r2SCAN gives Ca₇Hg₅O₆Br₁₂ (Pm, #6) a volume of 25.4 A^3/atom.

Measurements on TlInSe2 (TlSe type, I4/mcm) find a smallest direct gap of 1.36 eV (single crystal, forbidden direct transition fit, optical absorption). r²SCAN+rVV10 predicts that TlInSe₂ (P6₃/mmc, #194) has a calculated min. direct gap of 1.00 eV.

r2SCAN gives Y2WRuB4 (P21/m) a root-mean-square Fermi speed ⟨v_F²⟩^(1/2) of 2.65 10⁵ m/s.

r2SCAN predicts that Li5Pt3Sb3 (P3m1) has a ρ of 8.16 g/cm^3, an energy relative to competing phases of 62 meV atom⁻¹, an atomisation energy per atom of 3.62 eV/atom and a DOS at EF of 0.18 per eV per atom.

r2SCAN predicts that BaSn₂BrF₅ (P4mm, #99) has a volume of 18.4 A^3/atom.

Measurements on Na2La2Ti3O10 (I4/mmm) find a highest zone-centre phonon of 902 cm⁻¹ (powder, Raman spectroscopy). r2SCAN gives Ruddlesden–Popper Na₂La₂Ti₃O₁₀ (remark: without LO-TO splitting) a top zone-centre optical mode of 914 cm⁻¹.

rev-vdW-DF2 gives As₂Te₃ (P-3m1, #164) a net magnetization of 0.00 μ_B/atom.

r2SCAN predicts that NaAlO₂ (I-42d, #122) (remark: without LO-TO splitting) has a top zone-centre optical mode of 812 cm⁻¹.

r2SCAN predicts that KTaSiO₅ (Imm2, #44) (spin polarisation off) has a calculated min. direct gap of 3.39 eV.

r2SCAN predicts that Mg₂Ni₃Be (R-3m, #166) has a volume of 12.3 A^3/atom.

DD-r²SCANH with spin-orbit coupling predicts that KAg₂SbS₄ (I-42m, #121) has a DD-r2SCANH minimum direct gap minus fundamental gap of 0.82 eV.

r2SCAN gives Ag2ScInF12 (P-1) a ρ of 4.30 g/cm^3, an energy relative to competing phases of 15 meV atom⁻¹ and an atomisation energy per atom of 3.75 eV/atom.

r2SCAN predicts that Sc3TcAl3Ge2 (P-62m) has a ρ of 4.81 g/cm^3, an atomisation energy per atom of 4.82 eV/atom and a DOS at EF of 0.419 per eV per atom.

r2SCAN predicts that In₂TiF₆ (P6₃mc, #186) has a volume of 17.3 A^3/atom.

r2SCAN predicts that LiPtH (P4/mmm, #123) has an electrical resistivity at 300 K of 2.6 μΩ·cm.

r2SCAN gives NaSnN (P6₃mc, #186) an orientation-averaged dn/dp of -0.35 10⁻³ per GPa, a stress-optical constant C_max of 20.26 per TPa, a maximum acousto-optical figure of merit n⁶p²/(ρv³) for longitudinal sound waves of 6.57 10⁻¹⁵ s³/kg and a maximum Brillouin figure of merit n⁷p²/(ρv) of 278 10⁻⁹ m² s/kg.

In experiments on GaPO4 (P3121), the electronic permittivity is 2.57 (optical). r2SCAN gives GaPO₄ (Pnma, #62) an optical permittivity ε_opt of 2.99, a frequency of the lowest-lying optical mode of 76 cm⁻¹, a maximum zone-center phonon frequency with LO-TO splitting of 1245 cm⁻¹ and a polar coupling factor 1/ε(∞) − 1/ε(0) of 0.220.

PBEsol, with HSE06's band energies predicts that NaNbS₂ (P6₃/mmc, #194) (carriers: electrons) has a percentage of n-type resistivity due to acoustic-phonon scattering, rounded to the nearest 5% of 10 % and a HSE06 electron DOS effective mass of 2.00 m_e.

r2SCAN predicts that NaLi₄CuN₂ (Imm2, #44) has a calculated E_gap of 0.74 eV.

r²SCAN+rVV10 gives CrSeI (F-43m, #216) a volume of 26.9 A^3/atom.

Experiment gives BaI2 (C23, Pnma) a density of 5.15 g/cm³. Experiment gives BaI2 (Pnma) a cohesive energy of 236.3 kcal/mol. r²SCAN+rVV10 predicts that BaI₂ (P-3m1, #164) has a ρ of 4.23 g/cm^3 and an atomisation energy per atom of 3.70 eV/atom.

r²SCAN, for the best-conducting or the mean polarisation gives gamma-Cu₃Sn (Fm-3m, #225) a lowest plasmon energy for the electric field along the most conductive direction or averaged over directions of 13.53 eV.

r²SCAN+rVV10 predicts that La₂Ge₂S (R-3m, #166) has a net magnetization of 0.00 μ_B/atom.

r2SCAN predicts that AcPdH3 (Pm-3m) has an E_form of -0.52 eV/atom.

r2SCAN predicts that Ba2OTe (P4/nmm) has a static dielectric constant ε0 of 15.9.

r²SCAN+rVV10 with independent particles and HSE06's gap gives YOBr₃ (Cmc2₁, #36) an ε∞ (IPA) of 4.29, a polarization anisotropy of the absorption onset of 1.34 eV, a theoretical maximum solar cell efficiency for a film 500 nm thick of 2.5 % and an abs. coeff. (589 nm) of 0.00 per μm.

r²SCAN+rVV10 gives Y₂NPo (R-3m, #166) an E_form of -1.43 eV/atom.

DD-r²SCANH with spin-orbit coupling predicts that AgMoO₂(AsO₄) (P2₁/c, #14) has a DD-r2SCANH minimum direct gap minus fundamental gap of 0.07 eV.

In the lab, BiTe (P-3m1) shows a volume of 33.89 Å³/atom (diffraction). rev-vdW-DF2 predicts that BiTe (P-3m1, #164) has a volume of 34.9 A^3/atom.

BSE on r²SCAN predicts that CNBr (Pmmn) has a X-ray linear dichroism (XLD) at the nitrogen K edge of 15.009 Mb and a redshift of the first nitrogen K-edge peak from the conduction band onset by the Bethe-Salpeter equation of 4.8 eV.

r²SCAN+rVV10, at 0 K, by one route predicts that Sn₂SiF₈ (C2, #5) has a spontaneous polarisation of 28.0 μC cm⁻².

r2SCAN predicts that rock-salt SnS (Fm-3m) has a spectrally averaged (400–700 nm) volume-normalised absorption of a small nanosphere in water of 7.9 μm² per μm³.